With HSE06, we obtain for LiAg$_2$SbI$_6$ in #83 a calculated band gap of 0.42 eV.
With RPBE, we obtain for Sn$_2$SiGe$_3$ in #44 (+1% biaxial (001) strain at constant perpendicular cell length) a calculated band gap of 0.00 eV.
Calculations on NiAs-type CrTe (biaxial ε$_∥$ = -2.4%, (11$\bar{2}$0) plane) with PBEsol yield a calculated band gap of 0.00 eV. As measured, unstrained CrTe (B8_1 (NiAs type), P63/mmc) has a band gap of 0 eV (metallic, no gap).
Calculations on B$_5$AlN$_6$ in #146 (+1% strain applied along the [0001] axis) with HSE06@PBE yield a calculated band gap of 6.60 eV.
With revPBE, we obtain for NaRhO$_2$ in #227 a calculated band gap of 1.25 eV. In the lab, NaRhO2 (R-3m) shows a band gap of 1.8 eV (298 K, UV-vis diffuse reflectance).
Calculations on YSc$_2$AlN$_4$ in #139 (-3.6% strain applied along the [001] axis) with PBE yield a calculated band gap of 0.33 eV.
With HSE06, we obtain for CdCl2-type NiCl2 in R-3m (+1% biaxial strain in the (0001) plane) a calculated band gap of 4.08 eV. Measurements on unstrained NiCl2 (R-3m) find a band gap of 4.7 eV (single crystal, 100 K, photoconductivity).
Calculations on Al3PAs2 in P3m1 with r²SCAN+D3(BJ) yield a calculated band gap of 1.72 eV.
Calculations on PdAuSn2 in P-3m1 with revPBE yield a calculated band gap of 0.00 eV.
Calculations on Li$_2$ZrF$_6$ in #162 (biaxial ε$_∥$ = +1%, (0001) plane) with SCAN yield a calculated band gap of 7.59 eV.
Calculations on orthorhombic AgF$_2$ (-1% strain applied along the [100] axis) with LDA yield a calculated band gap of 0.00 eV. Measurements on unstrained AgF2 (alpha-AgF2, Pbca) find a band gap of 2.2 eV (ceramic, spectroscopic ellipsometry).
Calculations on Ti$_3$CN$_2$ in #164 with PBE yield a calculated band gap of 0.00 eV.
With GW (G0W0@PBEsol), we obtain for Li$_2$TaNbO$_6$ in #38 (biaxial ε$_∥$ = +3%, (100) plane) a calculated band gap of 5.80 eV.
Calculations on Si3N4 in Fd-3m (on the lattice of Ge3N4) with HSE06@PBE yield a calculated band gap of 4.01 eV. Experimentally, unstrained Si3N4 (Fd-3m) has a band gap of 5.05 eV.
With HSE06, we obtain for ZrCrN$_2$ in #123 a calculated band gap of 0.00 eV.
With HSE03, we obtain for Ga$_3$AlAs$_4$ in #38 (pressure: 2 GPa) a calculated band gap of 1.30 eV. In experiments on Ga0.75Al0.25As (alloy, F-43m), the band gap is 1.81 eV (film, 300 K, direct, reflectivity).
Calculations on a free-standing 2D crystal of InS with HSE06@PBE yield a calculated band gap of 2.42 eV.
Calculations on AlB$_3$N$_4$ in #187 (pressure: 2 GPa) with rVV10 yield a calculated band gap of 3.28 eV.
With PBE, we obtain for Y3NbO7 in Cmmm (at 5 GPa) a calculated band gap of 2.72 eV.
Calculations on SnGe$_4$Si$_7$ in #8 with LDA (remark: doubtful: the gap is so narrow that the bands may be crossed or inverted) yield a calculated band gap of 0.13 eV.
With PBEsol, we obtain for B2 NiMn (pressure: 10 GPa) a calculated band gap of 0.00 eV. Measurements on NiMn (L1_0, P4/mmm) at ambient pressure find a band gap of 0 eV (a metal, no gap).
Calculations on WVSn$_2$S$_8$ in #12 (+1.5% strain applied along the [010] axis) with r2SCAN yield a calculated band gap of 0.00 eV.
With PBEsol, we obtain for Ni$_4$SiGe$_3$ in #6 (uniaxial [010] strain of +2%, laterally clamped) a calculated band gap of 0.00 eV.
Calculations on CuO in P4/nmm with HSE06 yield a calculated band gap of 0.00 eV.